First-principles data

Crystal, Space group, System, Theory, Remark, Result, measured
Ca₂SbF, P4/mmm, -, PBEsol, -, density ρ 3.801 g/cm³; mean nearest-neighbour (NN) spacing 2.600 Å; lattice parameter a 4.812 Å; c-axis lattice parameter 4.168 Å; average distance from the Ca site to its 2 nearest neighbors 2.406 Å, -
YScGa₂N₄ (yttrium scandium gallium nitride), Cm, -, PBE, -, ΔH_f -0.83 eV per atom, -
Ni, Im-3m, -, PBE, -, density ρ 8.889 g/cm³; mean nearest-neighbour (NN) spacing 2.424 Å; lattice parameter a 2.799 Å; average distance from the Ni site to its 8 nearest neighbors 2.424 Å, "Ni (Fm-3m): density = 8.91 g/cm³ (300 K, bulk); Ni (Im-3m): a = 2.82 Å (film, 3.5 nm, grazing-angle XRD)"
MgMn₂O₄ (magnesium manganite), Fddd, -, PBE, -, ΔH_f -2.01 eV per atom, -
Cs₂PbCdBr₆ (cesium lead cadmium bromide), P4/mmm, under an applied pressure of 1.5 GPa, PET-OMat-S (machine-learned potential), -, cell volume per atom 37.1 Å3/atom, -
V₆O₇F₅, C2, -, PBEsol, -, cell volume per atom 10.5 Å3/atom, -
MgCr₃O₆ (magnesium chromium oxide), Cmmm, -, PBE+U, -, ΔH_f -2.20 eV per atom, -
GaAl₂N₃ (gallium aluminum nitride), P3m1, -, MACE-MPA-0 (machine-learned potential), -, cell volume per atom 11.0 Å3/atom, -
InAlPAs, Pmm2, "ε_[100] = -2%, uniaxial", PBEsol, -, directional harmonic mean hole mass ⟨1/m_h*⟩⁻¹ 0.177 m_0; E(ε) − E(0) 2.974 meV/atom; stress along the uniaxial loading direction (positive for tension) -1.981 GPa, -
TiSn2, I4/mcm, -, r2SCAN, -, density of states within about 0.2 eV of the Fermi energy 0.480 states/eV per atom, -
MnFeCoNi, Pmm2, +1.6% biaxial strain in the (001) plane, PBEsol, doubtful, E(ε) − E(0) 8.994 meV/atom, -
Ga6N5P, P-6m2, -, PET-OMat-S+D3(BJ) (machine-learned potential), -, ΔH_f 0.20 eV per atom, -
Bi2Te3, R-3m, +0.75% biaxial strain in the (0001) plane, LDA, doubtful: the gap is so narrow that the bands may be crossed or inverted, computed E_g (direct) 0.111 eV, unstrained Bi2Te3 (R-3m): smallest direct gap = 0.18 eV
cubic strontium nickel molybdate, -, (001) plane strained biaxially by +1%, PET-OMat-S (machine-learned potential), -, cell volume per atom 12.7 Å3/atom, unstrained Sr2NiMoO6 (I4/m): volume = 12.16 Å³/atom (diffraction)
Ge2Si3C3Sn2, R3m, "+2% biaxial strain in the (0001) plane, other dimensions held", LDA, "doubtful: the k-mesh, or the interpolation on it, may be too coarse", density of states within about 0.2 eV of the Fermi energy 0.074 states/eV per atom, -
ScSbTe₃, -, two-dimensional structure, HSE06, "doubtful: the k-points may have missed a band edge, or a crossing of bands", computed E_g (direct) 1.613 eV, -